Co-1212 (Sr2YCu2CoO7): calculated and measured properties

Volume: calculated: r²SCAN+U 12.86 Å³/atom | expt.: 12.93 Å³/atom (diffraction)